DFT results

formula; system; theory; volume [Å³ per atom]; measured
orthorhombic molybdenum monoboride; under uniaxial strain of -1.6% in the [010] direction; PET-MAD-S 1.6 (machine-learned potential); 10.2; unstrained MoB (I41/amd): volume = 10.23 Å³/atom (diffraction)